formula, space group, system, theory, remark, result, experiment
Sc2YInO6, R3, +1% isotropic strain within the (0001) plane, r²SCAN, -, V/N 12.8 Å³/atom, -
B4N3As, P-6m2, -, HSEsol, -, calculated electronic band gap 0.41 eV, -
Mg3N2O8, P2_1/c, "ε = +2% along [001], all other strain components zero", PBE, -, energy difference ΔE with respect to the unstrained lattice 1.482 meV atom⁻¹; stress along the uniaxial loading direction (positive for tension) 2.679 GPa, -
VReIrPt, Pmm2, -, PBE, -, V/N 14.4 Å³/atom, -
cubic CsCdCl3, Pm-3m, -, PET-OMAD-S+D3(BJ) (machine-learned potential), -, V/N 27.3 Å³/atom, volume = 28.12 Å³/atom (diffraction)
YAlN2, P4/mmm, -, PET-OMat-S (machine-learned potential), -, V/N 12.2 Å³/atom, -
VN, Fm-3m, -, PBEsol, -, V/N 8.4 Å³/atom, "volume = 8.82 Å³/atom (293 K, diffraction)"
Sr2InFeO5, Ima2, -, PBE+U, -, V/N 14.7 Å³/atom, -
AuTlH4, Cmmm, -, r2SCAN+rVV10, -, density of states within about 0.2 eV of the Fermi energy 0.078 states/eV per atom, -
EuSrSe2, P4/mmm, -, LDA, -, magnetization M 1.74 μ_B/atom, -
Pb2ZrNbO6, P4mm, -, r²SCAN, -, cell length a 5.802 Å; lattice parameter c 4.225 Å; density 8.109 g/cm3; average distance from each atom to its closest neighbor 2.090 Å; shortest Pb–X distance (X in the first shell) 2.546 Å; largest Pb–ligand distance in the first coordination shell 2.546 Å, -
NaAg2PS4, P-42c, -, PBE, doubtful: it includes the strain energy of another functional's geometry, total energy with respect to the I-42m-ordered phase 47.95 meV atom⁻¹, -
InGaN2, P3m1, +1.5% shear strain between [11-20] and [1-100], PBE, -, energy difference ΔE with respect to the unstrained lattice 0.678 meV atom⁻¹; τ 1.043 GPa, -
InLiO, P4/mmm, -, PBE+D3, -, V/N 13.5 Å³/atom, -
Ge2SiN4, I-42d, -1.5% isotropic strain within the (100) plane, LDA, -, energy difference ΔE with respect to the unstrained lattice 4.416 meV atom⁻¹; ⟨σ_∥⟩ (tension positive) -4.497 GPa, -
InBN2, R3m, -, r²SCAN, -, V/N 10.6 Å³/atom, -
Co3Bi2S2, C2/m, -, WC, -, V/N 17.5 Å³/atom, -
WSeTe, -, "ultrathin sheet, lattice fixed to that of TiSeTe", LDA, -, EA 4.59 eV, -
MoSeTe, P-6m2, -, HSE06@PBE, -, calculated electronic band gap 1.07 eV, -
CdHgBr4, -, ultrathin sheet, PBE, -, average distance from each atom to its closest neighbor 2.829 Å; thickness between the outermost atoms 3.169 Å; cell length a 4.094 Å; b lattice parameter 7.108 Å; mean Hg-site bond distance (CN = 6) 2.866 Å, -
AlPS4, I222, -, HSE06@PBE, -, calculated electronic band gap 3.40 eV, -
TiPdGe, P-62m, "under biaxial strain of -1.5% in the (0001) plane, other dimensions fixed", PBE, -, calculated electronic band gap 0.00 eV, -
GaSc2Al3N6, Amm2, -, PBEsol, -, electron effective mass 0.40 m_e, -
Ga2SeS, Pmn2_1, -, PBE, -, lowest zone-center optical phonon frequency (negative if imaginary) 53.39 cm-1, -
YScGa2N4, R-3m, -, PBEsol, -, density 6.171 g/cm3; average distance from each atom to its closest neighbor 2.207 Å; cell length a 3.175 Å; lattice parameter c 60.92 Å; mean Ga-site bond distance (CN = 6) 2.181 Å, -
ScNbO4, P-4m2, at p = 4 GPa, GLLB-SC, doubtful, electron effective mass 0.94 m_e, -
Fe3O4, Fd-3m, +0.8% isotropic strain within the (110) plane, TPSS, not the ground state, magnetization M 0.86 μ_B/atom, "unstrained Fe3O4 (inverse spinel, Fd-3m): saturation moment per atom = 0.586 μB (low temperature)"
Al4Se3S, P3m1, -0.5% biaxial strain in the (0001) plane, PET-OMAD-S+D3(BJ) (machine-learned potential), -, energy difference ΔE with respect to the unstrained lattice 0.383 meV atom⁻¹; ⟨σ_∥⟩ (tension positive) -0.581 GPa, -
Sc2InAl2N5, R-3m, -, PBEsol, -, lowest zone-center optical phonon frequency (negative if imaginary) 99.71 cm-1; one-third of the trace of the high-frequency dielectric tensor 8.565; polarization-averaged long-wavelength refractive index 2.927, -
MgZn2-type ZrOs2, -, -, r²SCAN, -, V/N 16.7 Å³/atom, volume = 16.57 Å³/atom (diffraction)
InGaNAs, P3m1, -, PBE, -, V/N 19.6 Å³/atom, -
HfZrTa3NbC6, Cm, +0.75% uniaxial strain along [001], SevenNet-0 (machine-learned potential), -, energy difference ΔE with respect to the unstrained lattice 0.628 meV atom⁻¹; stress along the uniaxial loading direction (positive for tension) 2.289 GPa, -